tin(IV) oxide (P3̄m1, no. 164) / HSE06@PBE / theoretical minimum direct band gap: 3.337 eV [experimental value: SnO2 (P42/mnm): band gap = 3.6 eV (300 K, optical)]
Y4SbO4Cl (C2/m) / DFT (PBE) (remark: doubtful: the gap is so narrow that the bands may be crossed or inverted) / theoretical minimum direct band gap: 0.019 eV
In₃P₂As (P3m1, no. 156), (0001) plane strained biaxially by -1.5% / HSE06 hybrid DFT / theoretical minimum direct band gap: 1.014 eV
Pb₉TiO₁₁ (lead titanium oxide) (P4, no. 75), (001) plane strained biaxially by -0.75% / DFT-LDA / theoretical minimum direct band gap: 1.869 eV
elpasolite caesium lithium yttrium chloride / DFT-LDA / theoretical minimum direct band gap: 4.695 eV [experimental value: band gap = 7.5 eV (estimate from optical spectroscopy)]
SnGeSi₂O₈ (P2/m, no. 10) / HSE06@PBE / theoretical minimum direct band gap: 4.014 eV
h-boron nitride (P6₃/mmc, no. 194), uniaxial [112̄0] strain of +1% / LDA (VWN) / theoretical minimum direct band gap: 3.384 eV [experimental value: BN (hexagonal (layered), P63/mmc): smallest direct gap = 6.42 eV (film, 300 K, photocurrent excitation spectroscopy)]
ordered WSe₀.₂₅Te₁.₇₅ (P3m1, no. 156), (0001) plane strained biaxially by +2% / DFT-LDA / theoretical minimum direct band gap: 0.459 eV
TaNbV₂O₁₀ (tantalum niobium vanadium oxide) (Pm, no. 6) / r2SCAN meta-GGA / theoretical minimum direct band gap: 2.032 eV
21R-carborundum, (101̄0) plane strained biaxially by +0.8% / DFT (PBEsol) / theoretical minimum direct band gap: 2.821 eV [experimental value: unstrained SiC (cubic, F-43m): smallest direct gap = 6.0 eV (300 K)]
ordered Ti₀.₅Zr₀.₅O₂ (P4̄m2, no. 115) / DFT (PBEsol) / theoretical minimum direct band gap: 2.404 eV [experimental value: Ti0.5Zr0.5O2 (alloy, Pbcn): band gap = 3.65 eV (diffuse reflectance at room temperature)]
HfTi2SnO8 (Imm2) / DFT (PBEsol) / theoretical minimum direct band gap: 1.736 eV
BaSrZr₂O₆ (barium strontium zirconium oxide) (P4/mmm, no. 123) / GW (G0W0@PBE) / theoretical minimum direct band gap: 4.814 eV
barium aluminum tantalate (Fm3̄m, no. 225), starting from the Fm-3m structure / GW (G0W0@PBE) / theoretical minimum direct band gap: 5.271 eV
GeSi₂N₄ (R3m, no. 160), uniaxial [0001] strain of -1.5% / HSE03 / theoretical minimum direct band gap: 3.649 eV
In₆P₅As (Cm, no. 8), uniaxial strain ∥ [001]: +2%, transverse dimensions constant / HSE06@PBE / theoretical minimum direct band gap: 1.023 eV
Cs₂SrV₄O₁₂ (cesium strontium vanadium oxide) (P4/mmm, no. 123) / GLLB-SC / theoretical minimum direct band gap: 4.349 eV
In6GaAlP8 (Pm) / PBE0@PBE / theoretical minimum direct band gap: 2.206 eV
ordered Ti₀.₂₅Zr₀.₇₅O₂ (I4/mmm, no. 139), pressurized to 6 GPa / HSE06 hybrid DFT / theoretical minimum direct band gap: 3.397 eV
Cd₂Zn₂S₃Se (P3m1, no. 156), uniaxial [11̄00] strain of +2.4% / HSE06@PBE / theoretical minimum direct band gap: 1.587 eV
ordered Ge₀.₅Si₀.₅O₂ (Cmmm, no. 65), with the lattice vectors of ZrSiO₄ / r2SCAN meta-GGA / theoretical minimum direct band gap: 1.519 eV
β-salt of tartar (C2/c, no. 15) / HSEsol / theoretical minimum direct band gap: 5.446 eV
ordered Mg₀.₅Zn₀.₅Se (P3m1, no. 156) / DFT-LDA / theoretical minimum direct band gap: 1.726 eV
SnC (R3m), +1.5% biaxial strain in the (0001) plane / HSE06 hybrid DFT / theoretical minimum direct band gap: 1.278 eV
InGaAlN3 (P3m1), +1.5% biaxial strain in the (0001) plane / HSE06@PBE / theoretical minimum direct band gap: 1.645 eV
zinc-blende HfC (F-43m) / DFT (PBEsol) / theoretical minimum direct band gap: 0.186 eV
2H delafossite copper aluminum dioxide / DFT (PBEsol) / theoretical minimum direct band gap: 2.533 eV
α-elemental boron, uniaxial [11̄00] strain of +1.5% / GLLB-SC / theoretical minimum direct band gap: 2.406 eV [experimental value: B (amorphous): smallest direct gap = 1.38 eV (film, from spectral dependence of imaginary permittivity, optical constants)]
ScLuO₃ (scandium lutetium oxide) (P3̄m1, no. 164) / mBJ / theoretical minimum direct band gap: 5.196 eV
AgBiNCl (R3m, no. 160) / HSE06@PBE / theoretical minimum direct band gap: 2.121 eV
B-ditantalum pentoxide (C2/c, no. 15) / r2SCAN meta-GGA / theoretical minimum direct band gap: 3.792 eV [experimental value: Ta2O5 (Amm2): band gap = 4.0 eV (powder, diffuse reflectance)]
SrPbZrHfO6 (I-4) / HSE06@PBE / theoretical minimum direct band gap: 4.893 eV